Calculated properties

* stibnite Sb2S3 (Pnma): BLYP (remark: it relaxed far from the starting structure; without LO-TO splitting) ω_max(Γ) 327 cm-1
* aluminum antimonide: optB86b-vdW (remark: without LO-TO splitting) ω_max(Γ) 308 cm-1; vs experiment: highest zone-centre phonon 319 cm⁻¹ (infrared reststrahlen reflectivity)
* greenockite (cadmium(II) sulfide): r²SCAN0 (remark: without LO-TO splitting) ω_max(Γ) 305 cm-1; vs experiment: CdS (F-43m): highest zone-centre phonon 246 cm⁻¹ (film, 4.1 nm, 100 K, in situ resonant Raman)
* cuprous chromite (R-3m, No. 166): B3LYP (remark: without LO-TO splitting) ω_max(Γ) 694 cm-1; vs experiment: highest zone-centre phonon 702.7 cm⁻¹ (3-layer polytype, powder, Raman)
* orthorhombic bismuth trisulfide: PBE0 (remark: without LO-TO splitting) ω_max(Γ) 317 cm-1
* geikielite (magnesium metatitanate) (R-3, No. 148): vdW-DF-cx (remark: without LO-TO splitting) ω_max(Γ) 699 cm-1; vs experiment: highest zone-centre phonon 714 cm⁻¹ (powder, 293 K, Raman spectroscopy)
* rock-salt PbSe (Fm-3m): r²SCAN+D3 (remark: without LO-TO splitting) ω_max(Γ) 42 cm-1; vs experiment: zone-centre TO phonon 44 cm⁻¹ (NaCl type, 77 K)
* aluminum nitride: vdW-DF-cx (remark: without LO-TO splitting) ω_max(Γ) 715 cm-1; vs experiment: AlN (F-43m): highest zone-centre phonon 646 cm⁻¹ (film, infrared spectroscopic ellipsometry)